DFT results

compound & symmetry & case & functional & remark & result & measured \\
\hline
beta-NbPt$_3$ & - & Al-on-Pt substitution (AlPt) (site 3 of 4), substitution level 1/24 & GGA-PBEsol & - & lattice constant a 4.884 Å; lattice constant b 5.505 Å; lattice constant c 9.332 Å; mean distance from the doped site to its 12 nearest neighbours 2.785 Å; change in volume per atom 0.049 % & - \\
cubic Ba$_2$TiTaO$_6$ & Fm$\bar{3}$m & Hf-on-Ta substitution (HfTa), substitution level 1/4 & HSE06 & - & density of states within about 0.4 eV of the Fermi level 0.181 states/eV per atom & - \\
V8Ga2C3N3 & P-3m1 & - & LDA & - & density of states within about 0.4 eV of the Fermi level 0.622 states/eV per atom & - \\
monoclinic Cd$_8$S$_2$Se$_5$Te & Cm & Cl-on-S substitution (ClS) (site 2 of 2), substitution level 1/4 & r²SCAN & - & lattice constant a 29.48 Å; lattice constant b 4.367 Å; lattice constant c 7.542 Å; mean distance from the doped site to its 4 nearest neighbours 2.822 Å; change in volume per atom 2.131 % & - \\
tetragonal CaPdPtGe$_2$(100) & I$\bar{4}$m2 & film thickness 8.6 Å & MGGAC & - & work function 4.05 eV & - \\
rhombohedral In$_3$Al$_4$P$_4$Sb$_3$ & R3m & neutral Al self-interstitial ($\mathrm{Al_{i}}$), 42-atom supercell, elemental reference states & OFR2 & doubtful: it includes the strain energy of another functional's geometry & defect formation energy 1.33 eV & - \\
Mg4IrPtAl2 & P-6m2 & - & HISS & - & density of states within about 0.4 eV of the Fermi level 0.387 states/eV per atom & - \\
orthorhombic platinum dibismuthide & Pnnm & - & HISS+SOC & - & calculated band gap 0.00 eV & PtBi2 (Pa-3): band gap = 0 eV (a metal, no gap) \\
orthorhombic Mg$_3$HgS$_4$ & Pmn2$_1$ & As-on-S substitution (AsS) (site 1 of 3), substitution level 1/16 & r2SCAN0 & doubtful: the cell isn't fully relaxed & calculated widest gap near the Fermi level 2.299 eV; calculated gap between filled and empty levels 2.299 eV; net spin moment of the cell 1 μB; largest spin moment on one atom 0.435 μB & - \\
monoclinic PdGeSe$_4$ & P2/m & nanosheet, 1 ML & HSE12s & - & calculated smallest direct gap 1.179 eV & - \\
hexagonal CaAuAs(11$\bar{2}$0) & P$\bar{6}$m2 & film thickness 6.5 Å & GGA-PBEsol & doubtful & work function 3.82 eV & - \\
hexagonal manganese diboride & P6/mmm & Br-on-B substitution (BrB), substitution level 1/16 & HSEsol & - & net spin moment of the cell 0.054 μB; largest spin moment on one atom 3.751 μB & - \\